Within DFT-r2SCAN, Ag2AsSe3 (Imm2) is found to have a formation enthalpy of -0.11 eV per atom.
Within OFR2, MgHf3Pt2 (Pmc2_1) (remark: doubtful: it includes the strain energy of another functional's geometry) is found to have a formation enthalpy of -0.77 eV per atom.
Y4Ni8AlGaGe6 (I-42m) was studied in r2SCAN+rVV10, where its formation enthalpy equals -0.75 eV per atom.
Within vdW-DF-cx, ZrTa2Al4 (I4/mmm) (remark: doubtful: it includes the strain energy of another functional's geometry) is found to have a formation enthalpy of -0.34 eV per atom.
Within DFT-PBEsol, PdCu (R-3m) is found to have a formation enthalpy of -0.08 eV per atom. Measurements on PdCu (Pm-3m) find a formation enthalpy of -25.3 kJ/mol, or -0.131 eV/atom.
Within DFT (LDA), TeS (C2) (remark: doubtful: it relaxed to a cell whose proportions differ from the given one's by over 8%) is found to have a formation enthalpy of 0.01 eV per atom.
Within LAK, Ta4TiPt3 (Cmmm) (remark: doubtful: it includes the strain energy of another functional's geometry) is found to have a formation enthalpy of -0.53 eV per atom.
Ag2HgBr4 (I-42m) was studied in r2SCAN+SOC (remark: doubtful: it includes the strain energy of another functional's geometry), where its formation enthalpy equals -0.58 eV per atom.
NbWMo3 (I4mm) was studied in vdW-DF2 (remark: doubtful: it includes the strain energy of another functional's geometry), where its formation enthalpy equals 0.00 eV per atom.
Within DFT-r2SCAN, Ti3GaC (C2/m) is found to have a formation enthalpy of -0.71 eV per atom.
Ni6In2C (Fm-3m) was studied in PET-OMat-S (machine-learned potential), where its formation enthalpy equals -0.13 eV per atom.
BeCuSeTe (Cc) was studied in DFT-r2SCAN, where its formation enthalpy equals -0.36 eV per atom.
Within r2SCAN+rVV10, Mo2IrNiGe2 (P-4m2) is found to have a formation enthalpy of -0.05 eV per atom.
Within DFT-HSE06, ordered AgGaTe0.5Se1.5 (Fmm2) (remark: doubtful: it includes the strain energy of another functional's geometry) is found to have a formation enthalpy of -0.50 eV per atom.
Within vdW-DF2, Bi2O2Se (C2/c) (remark: doubtful: it includes the strain energy of another functional's geometry) is found to have a formation enthalpy of -0.82 eV per atom. When Bi2O2Se (I4/mmm) is measured, the formation enthalpy is -0.9072 eV/atom (298 K, temperature dependence of measured decomposition pressure).
NiAgCu12Ge2 (Imm2) was studied in SevenNet-l3i5 (machine-learned potential), where its formation enthalpy equals 0.03 eV per atom.
Within DFT-r2SCAN, Ti4Ni5Ag3Al4 (P-43m) is found to have a formation enthalpy of -0.37 eV per atom.
Within MACE-MPA-0 (machine-learned potential), Sn3Bi6SbAs2 (C2/m) is found to have a formation enthalpy of 0.07 eV per atom.
KNa2P (Pmmn) was studied in vdW-DF3-opt2 (remark: doubtful: it includes the strain energy of another functional's geometry), where its formation enthalpy equals -0.33 eV per atom.
Within DFT (LDA), ordered Hf2.5Ti0.5CN2 (C2/m) (remark: doubtful: it includes the strain energy of another functional's geometry) is found to have a formation enthalpy of -1.82 eV per atom.
InGaS3 (Cc) was studied in WC, where its formation enthalpy equals -0.70 eV per atom.
Within DFT-HSE06, Mg7CdSi4 (P-43m) (remark: doubtful: it includes the strain energy of another functional's geometry) is found to have a formation enthalpy of -0.14 eV per atom.
Within DFT-r2SCAN, ordered TiRhAs0.25P0.75 (P-43m) is found to have a formation enthalpy of -1.07 eV per atom.
Within DFT-PBEsol, Ag2SbS3 (Imm2) is found to have a formation enthalpy of -0.11 eV per atom.
ordered Mg0.5Cd0.5S0.75Te0.25 (P3m1) was studied in DFT-HSE06, where its formation enthalpy equals -1.06 eV per atom.
A freestanding sheet of WReSe2S2 was studied in DFT-PBEsol, where its formation enthalpy equals -0.50 eV per atom.
Within DFT-r2SCAN, In4Sn4Bi3Sb (P-43m) is found to have a formation enthalpy of 0.15 eV per atom.
ordered KNi2Te0.5Se1.5 (Amm2) was studied in SevenNet-0 (machine-learned potential) (remark: doubtful: it relaxed to a cell whose proportions differ from the given one's by over 8%), where its formation enthalpy equals -0.54 eV per atom.
Within SevenNet-0 (machine-learned potential), Sr3LaNi8 (R3m) is found to have a formation enthalpy of -0.08 eV per atom.
Within TPSS, BiSb7O14 (P1) (remark: doubtful: it includes the strain energy of another functional's geometry) is found to have a formation enthalpy of -1.38 eV per atom.
ordered Ta0.75Nb0.25Ni3 (Immm) was studied in MACE-MPA-0 (machine-learned potential), where its formation enthalpy equals -0.34 eV per atom.
Within DFT-PBEsol, Bi2SbTe4 (Imma) is found to have a formation enthalpy of -0.12 eV per atom.